Calculated properties

Na₈Ga₂₆N₂₅ in P3m1, #156 by r2SCAN => magnetic moment per atom 0.00 μB per atom
PdTe₄Se₃ in R3̄m, #166 by r2SCAN+rVV10 => magnetic moment per atom 0.00 μB per atom
K₂Au₂SnS₄ in P1̄, #2 by HSE06 => calculated E_g 2.67 eV [experiment: band gap = 2.75 eV (triclinic)]
YThAs₂ in R3̄m, #166 by r2SCAN => enthalpy of formation -1.71 eV/atom
RbAuF₄ in I4/mcm, #140 by r2SCAN => r2SCAN-calculated ε_inf 2.24
CsBrF₆ in R3̄, #148 by r2SCAN => V/N 17.9 Å3/atom [experiment: volume = 17.48 Å³/atom (diffraction)]
LiTaN₂ in P6̄m2, #187 by r2SCAN+rVV10 => magnetic moment per atom 0.00 μB per atom
Ba3PbCl8 in I4/mmm by HSE06 => calculated E_g 5.49 eV
hexagonal VSi₂ by r2SCAN => ρ 4.75 g/cc, energy relative to the most stable decomposition products -115 meV/atom, crystal binding energy relative to isolated atoms 5.13 eV/atom, DOS(E_F) 0.52 per eV per atom [experiment: density = 4.6 g/cm³ (300 K)]
WMoTe₄ in P6̄m2, #187 by HSE06+D3 => calculated E_g (direct) 1.56 eV, ρ 9.46 g/cc, energy relative to the most stable decomposition products 11 meV/atom
LaO(IO₃) in P2₁/c, #14 by r2SCAN+rVV10 => enthalpy of formation -1.88 eV/atom
rock-salt CdTe in Fm-3m by rev-vdW-DF2 => magnetic moment per atom 0.00 μB per atom